Task: estimate the AM05 result for Co4RuAl3 (P4mm).
Answer: electronic density of states near the Fermi level (within about 0.2 eV) 0.967 states/eV per atom, spin polarisation near the Fermi level -43.67 % and maximum site-projected spin moment 1.630 Bohr magnetons

Q: What does DFT (r2SCAN) give for Mg3ZnO4 (R-3m)?
A: The computed band gap is 4.06 eV.

Q: What does DFT (r2SCAN) give for Co5Ge (P-3m1)?
A: The V/N is 11.3 Å³ per atom.

Task: estimate the hybrid DFT (HSE06) result for Fe13Ge3 (Pm-3m) (under uniaxial strain of -0.75% in the [110] direction).
Answer: net spin moment 2.29 μB per atom

Task: estimate the PBEsol+DMFT result for Rh4Co5Ni (P-6m2) (under uniaxial strain of +1% in the [11-20] direction).
Answer: maximum long-time d-shell magnetic moment in the paramagnetic phase 0.960 Bohr magnetons, largest instantaneous d-shell magnetic moment 1.690 Bohr magnetons and effective mass enhancement 2.187

Task: estimate the rVV10 result for C7H8N4O (P21).
Answer: harmonic average of the effective mass of holes over crystal directions 2.743 m₀, shear modulus (VRH average) 4.91 GPa, modulus of elasticity (Hill average) 13.19 GPa and VRH Poisson's ratio 0.342

Task: estimate the PET-MAD-S 1.6 (machine-learned potential) result for PbNbS3 (Pm-3m) (remark: without LO-TO splitting).
Answer: ω_max(Γ) 332 cm^-1

Task: estimate the TASK result for BaSrCl4 (P4/mmm) (+1.6% isotropic strain within the (110) plane).
Answer: computed band gap 7.46 eV

Task: estimate the DFT (r2SCAN) result for Rh2ZnPdBi8 (I4/mmm).
Answer: V/N 26.1 Å³ per atom

Q: What does non-SCC DFTB (tight binding) give for beta-cristobalite silicon dioxide (I-42d) (+2.4% isotropic strain within the (100) plane)?
A: The V/N is 14.8 Å³ per atom.
In the lab, unstrained SiO2 (P3221) shows a volume of 12.56 Å³/atom (diffraction).

Task: estimate the DFT (PBEsol) result for Fe5Si (P-3m1) (+1% biaxial strain in the (0001) plane).
Answer: V/N 10.8 Å³ per atom

Task: estimate the DFT (PBEsol) result for OsTlBr6 (R-3m) (under uniaxial strain of +0.75% in the [11-20] direction).
Answer: maximum site-projected spin moment 1.608 Bohr magnetons, strain energy -0.001 meV/atom and σ (uniaxial, tension positive) 0.022 GPa

Task: estimate the DFT (r2SCAN) result for Rh5Cu2 (Immm) (under uniaxial strain of +1.2% in the [001] direction) (remark: doubtful: the average over energy may be far from the value at the Fermi level itself, and can even change the other way).
Answer: electronic density of states near the Fermi level (within about 0.2 eV) 1.256 states/eV per atom

Q: What does mBJ give for InAl2Sb3 (Imm2) (+2.25% shear strain between [010] and [100])?
A: The harmonic average of the effective mass of holes over crystal directions is 0.197 m₀.

Task: estimate the hybrid DFT (HSE06) result for Sc5Ge3 (P6_3/mcm) (+1.5% isotropic strain within the (0001) plane).
Answer: strain energy 6.893 meV/atom and avg. in-plane stress (+ = tension) 3.576 GPa

Q: What does WC give for NbRe (Cmmm)?
A: The electronic density of states near the Fermi level (within about 0.2 eV) is 0.584 states/eV per atom and the avg. Fermi velocity vF is 7.060 10⁵ m/s.